{"compound": "Rb3TaS4", "space_group": "I-43m", "method": "HSE03", "calculated band gap E_g [eV]": 3.36}
{"compound": "TlCdCrBr6 (thallium cadmium chromium bromide)", "space_group": "P312", "method": "LDA", "maximum local spin moment [μB]": 2.709, "MAE per atom (> 0 for easy axis) [meV/atom]": -0.004, "uniaxial magnetocrystalline anisotropy constant K_u (positive for easy axis) [MJ/m³]": -0.022, "orbital part of the moment on the most strongly magnetic element [μB]": 0.015}
{"compound": "zinc-blende indium monoantimonide", "space_group": "F-43m", "method": "GGA-PBEsol", "arithmetic mean of the Voigt and Reuss shear moduli [GPa]": 21.24, "isotropic Young's modulus in the Voigt–Reuss–Hill (VRH) scheme [GPa]": 54.89, "stiffness matrix element C11 [GPa]": 62.85, "stiffness matrix element C12 [GPa]": 34.56, "stiffness matrix element C44 [GPa]": 27.90, "Poisson's ratio (Hill)": 0.292, "experiment": "shear modulus = 23 GPa (isotropic average), Young's modulus = 61.9 GPa (zincblende, isotropic polycrystal average), C11 = 67.2 GPa (ZnS type, single crystal, adiabatic), C12 = 36.49 GPa (zincblende, single crystal, 298 K, adiabatic), C44 = 30.2 GPa (cubic, single crystal, 298 K), Poisson's ratio = 0.298 (isotropic average of measured elastic constants)"}
{"compound": "Pt2CoPdNi4Si4", "space_group": "Pmm2", "method": "HSE", "remark": "doubtful: it includes the strain energy of another functional's geometry", "energy difference ΔE with respect to the I4mm ordered configuration [meV/atom]": -10.95}
{"compound": "Au-Pd compound AuPd3", "space_group": "Cmmm", "system": "at p = 3 GPa", "method": "HSE", "average volume per atom [Å^3/atom]": 15.3}
{"compound": "FeIr4In3", "space_group": "P4/mmm", "method": "r2SCAN+SOC", "net magnetic moment μ [μB/atom]": 0.54}
{"compound": "MoTaSe4 (molybdenum tantalum selenide)", "space_group": "C2/m", "system": "fixed ZrTaSe4 cell", "method": "r2SCAN+rVV10", "mean nearest-neighbour distance [Å]": 2.605, "⟨d_NN⟩ (Mo site, 6-fold coordination) [Å]": 2.604}
{"compound": "Co3Cu2In", "space_group": "C2/m", "method": "SOGGA11", "N(E) within ~0.2 eV of E_F [states/eV per atom]": 1.464, "spin polarization ratio near the Fermi energy [%]": -76.85, "maximum local spin moment [μB]": 1.449}
{"compound": "CuFePb", "space_group": "P4/nmm", "method": "GGA-PBEsol", "average volume per atom [Å^3/atom]": 16.2}
{"compound": "Ag-Cu-Al compound Ag4Cu3Al", "space_group": "I4/mmm", "system": "ε_[001] = +3.6%, uniaxial", "method": "EAM (force field)", "elastic strain energy [meV/atom]": 3.450, "uniaxial tensile stress (negative in compression) [GPa]": 2.102}
{"compound": "B2 PdCu", "space_group": "Pm-3m", "method": "r²SCAN", "average volume per atom [Å^3/atom]": 13.3, "experiment": "volume = 13.34 Å³/atom (diffraction)"}
{"compound": "LaMg2Si2", "space_group": "P-3m1", "method": "HSE", "calculated band gap E_g [eV]": 0.00}
{"compound": "Cr3NiP4 (chromium nickel phosphide)", "space_group": "P-1", "method": "GGA-PBEsol", "remark": "not the ground state", "average volume per atom [Å^3/atom]": 11.9}
{"compound": "Ta-Bi compound Ta5Bi", "space_group": "Cmmm", "method": "r2SCAN+D3(BJ)", "N(E) within ~0.2 eV of E_F [states/eV per atom]": 0.649}
{"compound": "Pt5Si3 (platinum silicide)", "space_group": "Pbam", "method": "r2SCAN+SOC", "average volume per atom [Å^3/atom]": 15.1}
{"compound": "Nb2MoSiGe5", "space_group": "C2", "method": "PET-MAD-S 1.6 (machine-learned potential)", "average volume per atom [Å^3/atom]": 15.5}